Computed values

| compound | space group | system | theory | remark | result | experimental value |
|---|---|---|---|---|---|---|
| Ti3Cr2N4 | C2/m | at 4 GPa | PET-OMAD-S (machine-learned potential) | - | B0 244 GPa | - |
| MoPd | Pmma | +4.5% biaxial strain in the (100) plane, other dimensions held | EAM (force field) | - | E(ε) − E(0) 59.31 meV/atom; average in-plane normal stress (+ tensile, − compressive) 12.30 GPa | - |
| K2PdS2 | Cmc21 | - | PET-OMAD-S (machine-learned potential) | without LO-TO splitting | highest optical phonon frequency at Γ 323 cm-1 | - |
| SrTaNO2 | Pmc21 | uniaxial [010] strain of -2% | HSE06 hybrid DFT | - | calculated minimum direct energy gap 2.305 eV; median energy of optical excitations 8.114 eV; E(ε) − E(0) 4.406 meV/atom; σ_uniaxial (tensile > 0) -5.262 GPa | unstrained SrTaNO2 (tetragonal perovskite, I4/mcm): band gap = 2.1 eV (powder, diffuse reflectance) |
| W2CrMn3 | R-3m | - | r2SCAN meta-GGA | doubtful | elastic stiffness coefficient c13 99.91 GPa; elastic stiffness coefficient c33 409.2 GPa; elastic stiffness coefficient c44 122.0 GPa; maximum local spin moment 2.248 μ_B; ν_VRH 0.207; longitudinal wave speed cL in a polycrystal 5.439 km/s | - |
| CuAu-I-type PtMn | - | uniaxial [100] strain of +1.5% | HSE06 hybrid DFT | - | volume per atom 15.3 Å³ per atom | unstrained PtMn (P4/mmm): volume = 13.79 Å³/atom (diffraction) |
| Cs2KRhCl6 | Fm-3m | - | PET-OMat-S (machine-learned potential) | - | volume per atom 31.5 Å³ per atom | - |
| CaLiGe | P63/mmc | - | BEEF-vdW | - | formation energy -0.45 eV atom⁻¹ | - |